We ran PBEsol on a neutral Sc monovacancy in L12 InSc3 (periodic cell with 32 atoms) and found that its density of electronic states g(E) within roughly 0.4 eV on either side of the Fermi level is 1.368 states/eV per atom.
We ran r²SCAN on a neutral Cu-on-In antisite in InCu [P6_3/mmc, #194] (periodic cell with 24 atoms) and found that its density of electronic states g(E) within roughly 0.4 eV on either side of the Fermi level is 0.339 states/eV per atom.
We ran PBEsol on B incorporated on the C sublattice (next to 5 Al) in Zr2Al4C5 [R-3m, #166] (1-in-15 replacement) and found that its ΔE_sub is 2.13 eV.
When a neutral Te-on-Se antisite in PtSeTe [P-3m1] (24-atom cell) is calculated with rev-vdW-DF2, the density of electronic states g(E) within roughly 0.4 eV on either side of the Fermi level is 0.375 states/eV per atom.
We ran PBEsol on K incorporated on the Ti sublattice in C54 TiSi2 (6.25% K substitution) and found that its density of electronic states g(E) within roughly 0.4 eV on either side of the Fermi level is 0.399 states/eV per atom.
We ran r²SCAN on Nb3TaO8F4 [Pmm2, #25] (remark: doubtful) and found that its electron effective mass is 0.66 m_0.
When W substituting for Te (4-fold site) in Ga2Te5 [I4/m] (1 in 20) is calculated with r²SCAN, the total magnetic moment per cell is 4 μ_B and the maximum spin magnetic moment on a single atom is 2.922 μ_B.
When the EuH2 (001) surface [Pnma, #62] (film 6.9 angstroms in thickness) is calculated with PBEsol, the maximum spin magnetic moment on a single atom is 6.617 μ_B.
When a neutral W-on-Ti antisite in VTi2WO8 [Cmmm, #65] (periodic cell with 24 atoms) is calculated with r²SCAN (remark: not the ground state; doubtful), the density of electronic states g(E) within roughly 0.4 eV on either side of the Fermi level is 0.387 states/eV per atom, the spin polarisation of the electronic states near the Fermi level is 32.74 % and the total magnetic moment per cell is 6.3 μ_B.
We ran r²SCAN on the InZnY2 (110) surface [Fm-3m, #225] (film 5.1 angstroms in thickness) and found that its work function Φ is 3.51 eV.
When B incorporated on the C sublattice in FeHgC4N4S4 [I-4, #82] (12.5% B substitution) is calculated with r²SCAN, the total magnetic moment per cell is 9 μ_B and the maximum spin magnetic moment on a single atom is 3.619 μ_B.
We ran LDA on a freestanding sheet of Sn2HfS6 [C2/m, #12] (1L) and found that its EA is 5.89 eV.
We ran HISS on NiCoFe2 [Pmmm, #47] and found that its calculated electronic band gap is 0.00 eV.
We ran PBEsol on Cu incorporated on the Ni sublattice in AlNi2Ti2 [P4/mbm, #127] (1-in-12 replacement) and found that its density of electronic states g(E) within roughly 0.4 eV on either side of the Fermi level is 0.690 states/eV per atom.
We ran MACE-MPA-0 (machine-learned potential) on Ga incorporated on the Sn sublattice in SnSi5C6 [Pmm2, #25] (1-in-6 replacement) and found that its ΔE_sub is -1.21 eV.
We ran v2-sregTM on Cu2Sr3Ba [C2/m, #12] and found that its density of electronic states g(E) within roughly 0.4 eV on either side of the Fermi level is 0.928 states/eV per atom.
When CoCuIn2 [P6/mmm] is calculated with r2SCAN+rVV10, the density of electronic states g(E) within roughly 0.4 eV on either side of the Fermi level is 0.358 states/eV per atom, the spin polarisation of the electronic states near the Fermi level is -26.40 % and the maximum spin magnetic moment on a single atom is 1.632 μ_B.
We ran HSE06 on Hf substituting for Zr in MgZr3N [Pm-3m] (1 in 24) and found that its density of electronic states g(E) within roughly 0.4 eV on either side of the Fermi level is 0.401 states/eV per atom.
In the lab, Cs3NaMo2O8 (P-3m1) shows a = 6.344, c = 8.219 Å (powder, 295 K, X-ray diffraction). When Cs3NaMo2O8 [P-3m1] is calculated with r²SCAN, the unit-cell parameter a is 6.330 Å and the unit cell dimension c is 8.231 Å.
We ran PBEsol on Al3Sr2 [Cmcm, #63] and found that its density of electronic states g(E) within roughly 0.4 eV on either side of the Fermi level is 0.607 states/eV per atom and its maximum zone-centre vibrational frequency of the computational cell is 334.8 cm-1.
We ran r²SCAN on the PtBa2Si (010) surface [Amm2, #38] (film 5.0 angstroms in thickness) and found that its E_surf is 0.45 J m⁻².
When a neutral Ni vacancy (12-fold site) in ZrNi5As [P4/mmm] (28-atom cell) is calculated with r²SCAN, the density of electronic states g(E) within roughly 0.4 eV on either side of the Fermi level is 0.450 states/eV per atom.
When SiSbTe3 [R-3, #148] is calculated with rVV10, the incompressibility is 27 GPa.
When the VMg4O5 (001) surface [I4/m, #87] (film 8.5 angstroms in thickness) is calculated with HSE06 (remark: not the ground state), the maximum spin magnetic moment on a single atom is 2.399 μ_B.